| formula | space group | case | method | remark | result | observed |
|---|---|---|---|---|---|---|
| InGa₄AlN₆ | P3m1, #156 | -1% axial strain in the [0001] direction | revPBE | - | hole effective mass (harmonic mean over directions) 0.654 m0 | - |
| La₃FeAl₂O₉ | P4/mmm, #123 | - | SevenNet-0 (machine-learned potential) | - | mean atomic volume 11 Å3/atom | - |
| CoAuNi2Si4 | Pm | -1% biaxial strain in the (001) plane | PET-OMAD-S (machine-learned potential) | - | mean atomic volume 13 Å3/atom | - |
| Zn₂SSe | P4̄m2, #115 | +2.4% axial strain in the [001] direction | GW (G0W0@PBE) | - | theoretical lowest direct band-gap energy E_dir 2.351 eV | - |
| MgHfH₃ | Cmcm, #63 | - | DFT-LDA | doubtful: it includes the strain energy of another functional's geometry | heat of formation -0.3 eV per atom | - |
| molybdenum diphosphide | C2/m, #12 | - | GGA-PBEsol | - | mean atomic volume 14 Å3/atom | - |
| PtNi₄CuAl₆ | Pm, #6 | - | r²SCAN | - | theoretical bandgap energy 0.0 eV | - |
| MgZnO₂ | P3m1, #156 | (0001) biaxial strain, ε = -1.5% | GGA-PBE | - | hole effective mass (harmonic mean over directions) 1.024 m0 | - |
| Mg₂SnSe₆Te | - | 2D sheet | GGA-PBE | - | mean nearest-neighbour distance 2.614 Å; distance between the outermost atomic planes 3.848 Å; lattice constant a 7.062 Å; mean radius of the first coordination shell around the tellurium site 2.806 Å | - |
| ZnSnO2 | P4mm | - | PBE+D3(BJ) | - | hole effective mass (harmonic mean over directions) 1.166 m0 | - |
| Ca₂H₂ClBr | P4mm, #99 | (001) biaxial strain, ε = -1% | PET-MAD-S 1.6+D3(BJ) (machine-learned potential) | - | mean atomic volume 18 Å3/atom | - |
| Na2AlBZrO6 | R3m | - | MACE-MPA-0 (machine-learned potential) | without LO-TO splitting | top zone-centre optical mode 1099 cm^-1 | - |
| NaTlSb2S4 | C2/m | - | PBE+D3 | - | hole effective mass (harmonic mean over directions) 0.294 m0 | - |
| GeSiC₂ | P4̄m2, #115 | - | GW (G0W0@LDA) | - | theoretical bandgap energy 2.4 eV | - |
| SnGeO₄ | Cmmm, #65 | - | r²SCAN | - | mean atomic volume 11 Å3/atom | - |
| KSrCO₃F | P6̄m2, #187 | uniaxial strain ∥ [0001]: +1.5%, transverse dimensions constant | GGA-PBE | - | strain energy 1.027 meV per atom; uniaxial tensile stress (negative in compression) 1.258 GPa | - |
| CrFe₃Si₄ | R3, #146 | - | r²SCAN | - | theoretical bandgap energy 0.0 eV | - |
| lanthanum scandate | C2/m, #12 | (100) biaxial strain, ε = -1.5% | rSCAN | - | theoretical lowest direct band-gap energy E_dir 3.619 eV | unstrained LaScO3 (Pnma): band gap 6.0 eV (onset of optical conductivity) |
| PtNi₃Si₄ | Pm, #6 | (001) biaxial strain, ε_∥ = -1.5%, ε_⊥ = 0 | GGA-PBEsol | - | mean nearest-neighbour distance 2.281 Å; shortest Pt–neighbor distance in the first coordination shell 2.352 Å; distance from platinum to the furthest atom in its first coordination sphere 2.729 Å | - |
| Hf₂TiNbN₄ | Cmmm, #65 | - | PET-MAD-S 1.6 (machine-learned potential) | - | energy relative to the P2/m ordering 5.720 meV per atom | - |
| Sr2FeBiO6 | Fm-3m | - | AM05 | not the ground state; doubtful | near-Fermi-level density of states (DOS, window half-width ≈ 0.2 eV) 0.195 states/eV per atom; electron spin polarization in an energy window around E_F -83.85 % | - |
| MoSeTe | P3m1, #156 | (0001) biaxial strain, ε = +1.5% | PBE+D3(BJ) | - | mean atomic volume 22 Å3/atom | - |
| LiAuS | Fddd | +3% biaxial strain in the (100) plane | GGA-PBE | - | lattice constant a 8.738 Å; unit-cell edge length b 9.419 Å; lattice constant c 11.64 Å; mass density 6.542 g/cc; mean nearest-neighbour distance 2.418 Å; shortest Au–neighbor distance in the first coordination shell 2.337 Å | LiAuS (Fddd): a = 8.925, b = 8.969, c = 11.206 Å (153 K, diffraction, on the paper's own axes) |
| stannite Cu₂CdSiTe₄ | I4̄2m, #121 | - | r²SCAN | - | mass density 5.765 g/cc; mean nearest-neighbour distance 2.596 Å; lattice constant a 6.148 Å; lattice constant c 11.86 Å; average distance from the Cd site to its 4 nearest neighbors 2.843 Å | density 5.86 g/cm³ (stannite, 300 K, X-ray), a = 6.073 Å (tetragonal) |